Calculations on NiAg3 (Pm-3m) with DFT-PBE yield an avg. Fermi velocity vF of 4.971 10⁵ m/s, an isotropic shear modulus μ (Hill approximation) of 29.49 GPa, an E_Hill of 81.20 GPa, an elastic tensor component C11 of 126.2 GPa, an elastic tensor component C12 of 101.8 GPa and an elastic tensor component C44 of 52.47 GPa.

With DFT (LDA), we obtain for monoclinic ordered Mg0.2Zn0.8O (#12) a calculated band gap Eg of 1.42 eV. In the lab, Mg0.2Zn0.8O (wurtzite, P63mc) shows a band gap of 3.58 eV (film, 300 K, UV-Vis transmittance and reflectance).

With PET-OMat-S (machine-learned potential), we obtain for rhombohedral ordered Hf0.5Zr0.5Mo2N3 (#146) ((0001) in-plane biaxial strain of +1.6%, no out-of-plane cell relaxation) an E(ε) − E(0) of 9.785 meV per atom and an avg. in-plane stress (+ = tension) of 8.790 GPa.

With PW91, we obtain for NbMnCoAl (F-43m) (-1.5% biaxial strain in the (001) plane) a frequency of the lowest Γ-point optical mode (negative values denote imaginary frequencies) of 214.4 1/cm.

With Tersoff (force field), we obtain for wurtzite SiGe (P63mc) (+2.4% uniaxial strain along [11-20], other dimensions held) an E(ε) − E(0) of 6.213 meV per atom and a uniaxial stress (+ tensile, − compressive) of 3.859 GPa.

With DFT-PBE, we obtain for tetragonal PdIrAl4 (#123) a volume per atom of 17.5 Å³/atom.

With DFT-PBEsol, we obtain for hexagonal NaMgP (#186) a heat of formation of -0.44 eV/atom.

Calculations on orthorhombic ordered PbZr0.5Ti0.5O3 (#25) (+1% uniaxial deformation along [001]) with DFT-PBE (remark: doubtful) yield an electron effective mass of 1.17 m_e.